1. WSi3C4 [Amm2, no. 38]: GFN1-xTB (tight binding) minimum optical phonon frequency ω_min at the Γ point (imaginary modes negative) 116.0 cm⁻¹
2. In4NPAs2 [R3m, no. 160], uniaxial strain ∥ [1-100]: +1%: SevenNet-0 (machine-learned potential) minimum optical phonon frequency ω_min at the Γ point (imaginary modes negative) 23.58 cm⁻¹
3. orthorhombic-II hafnium dioxide, (001) biaxial strain, ε = -1.2%: DFT-r2SCAN minimum optical phonon frequency ω_min at the Γ point (imaginary modes negative) 84.25 cm⁻¹, average ε∞ 5.313, long-wavelength index of refraction (isotropic average) 2.305 [experiment: unstrained HfO2 (phase not stated): electronic permittivity = 4 (from refractive index squared), refractive index = 1.95 (infrared)]
4. GaInAsSb [Cc, no. 9]: DFT (LDA) minimum optical phonon frequency ω_min at the Γ point (imaginary modes negative) 50.30 cm⁻¹
5. AgNCO [Cmcm, no. 63]: rVV10 minimum optical phonon frequency ω_min at the Γ point (imaginary modes negative) 22.72 cm⁻¹
6. LiIO3 [P63]: DFT-PBEsol minimum optical phonon frequency ω_min at the Γ point (imaginary modes negative) 107.5 cm⁻¹, κl,avg (300 K) 2.345 W m⁻¹ K⁻¹, lattice thermal conductivity perpendicular to the c axis at 300 K 2.243 W m⁻¹ K⁻¹, lattice thermal conductivity in the c direction at 300 K 2.548 W m⁻¹ K⁻¹, mean phonon thermal conductivity κph at 300 K, excluding phonon-isotope scattering 2.350 W m⁻¹ K⁻¹ [experiment: thermal conductivity = 0.65 W/(m K) (along c, 298 K), thermal conductivity = 1.27 W/(m K) (in the basal plane, 300 K)]
7. platinum diantimonide (PtSb2) [Fm-3m, no. 225]: HSE03 minimum optical phonon frequency ω_min at the Γ point (imaginary modes negative) 108.4 cm⁻¹
8. Be2HgSSe2 [Cmc21]: DFT-PBEsol minimum optical phonon frequency ω_min at the Γ point (imaginary modes negative) 42.51 cm⁻¹, average ε∞ 7.377, long-wavelength index of refraction (isotropic average) 2.716
9. Zn3Pt2Sr [P6/mmm, no. 191], under +1.12% shear between [11-20] and [1-100]: DFT-r2SCAN minimum optical phonon frequency ω_min at the Γ point (imaginary modes negative) 81.44 cm⁻¹
10. GaMnGe [P4/nmm, no. 129], (100) biaxial strain, ε = -1.2%: DFT-PBEsol minimum optical phonon frequency ω_min at the Γ point (imaginary modes negative) 95.14 cm⁻¹
11. AuK5O2S [P4/mmm, no. 123]: DFT-r2SCAN minimum optical phonon frequency ω_min at the Γ point (imaginary modes negative) 50.39 cm⁻¹
12. LiAgSe [F-43m], on the lattice of LiAgTe: MACE-MPA-0 (machine-learned potential) minimum optical phonon frequency ω_min at the Γ point (imaginary modes negative) 25.75 cm⁻¹
13. AgLaSrSSe2 [Cmcm, no. 63]: PET-OMAD-S (machine-learned potential) minimum optical phonon frequency ω_min at the Γ point (imaginary modes negative) 45.13 cm⁻¹
14. ZrS2 [R-3m], -0.5% biaxial strain in the (0001) plane: HSE06+D3(BJ) minimum optical phonon frequency ω_min at the Γ point (imaginary modes negative) 26.41 cm⁻¹
15. Al4Ga2P3Sb3 [P-4m2, no. 115]: PET-MAD-S 1.6+D3(BJ) (machine-learned potential) minimum optical phonon frequency ω_min at the Γ point (imaginary modes negative) 50.09 cm⁻¹, κl,avg (300 K) 24.88 W m⁻¹ K⁻¹, lattice thermal conductivity perpendicular to the c axis at 300 K 29.29 W m⁻¹ K⁻¹, lattice thermal conductivity in the c direction at 300 K 16.07 W m⁻¹ K⁻¹, mean phonon thermal conductivity κph at 300 K, excluding phonon-isotope scattering 25.50 W m⁻¹ K⁻¹
16. GaB2P3 [P3m1]: WC minimum optical phonon frequency ω_min at the Γ point (imaginary modes negative) 99.13 cm⁻¹
17. Mo4Ta2C3N3 [P3m1, no. 156]: MACE-MPA-0 (machine-learned potential) minimum optical phonon frequency ω_min at the Γ point (imaginary modes negative) -62.68 cm⁻¹
18. RuFe2Nb9 [C2/m, no. 12], (001) biaxial strain, ε = +1%: SevenNet-0 (machine-learned potential) minimum optical phonon frequency ω_min at the Γ point (imaginary modes negative) 25.81 cm⁻¹
19. Ga3InPSb3 [P3m1, no. 156], uniaxial strain ∥ [0001]: -1%: DFT-PBEsol minimum optical phonon frequency ω_min at the Γ point (imaginary modes negative) 27.08 cm⁻¹
20. rhombohedral bismuth(III) telluride, uniaxial strain ∥ [11-20]: +3%: SevenNet-l3i5+D3(BJ) (machine-learned potential) minimum optical phonon frequency ω_min at the Γ point (imaginary modes negative) 37.67 cm⁻¹
21. ordered AlP0.5As0.5 [P3m1, no. 156], under an applied pressure of 1 GPa: DFT-PBEsol minimum optical phonon frequency ω_min at the Γ point (imaginary modes negative) 80.39 cm⁻¹, κl,avg (300 K) 44.35 W m⁻¹ K⁻¹, lattice thermal conductivity perpendicular to the c axis at 300 K 48.70 W m⁻¹ K⁻¹, lattice thermal conductivity in the c direction at 300 K 35.65 W m⁻¹ K⁻¹, mean phonon thermal conductivity κph at 300 K, excluding phonon-isotope scattering 44.35 W m⁻¹ K⁻¹
22. Hg3SSe2 [P3m1, no. 156], keeping the Cd3SSe2 lattice: MACE-MPA-0 (machine-learned potential) minimum optical phonon frequency ω_min at the Γ point (imaginary modes negative) 14.18 cm⁻¹
23. HfSc3Ir2 [Fmm2]: DFT-HSE06 minimum optical phonon frequency ω_min at the Γ point (imaginary modes negative) 105.9 cm⁻¹
24. HfIn3N4 [Pm-3m], +0.8% biaxial strain in the (110) plane: DFT-r2SCAN minimum optical phonon frequency ω_min at the Γ point (imaginary modes negative) 90.22 cm⁻¹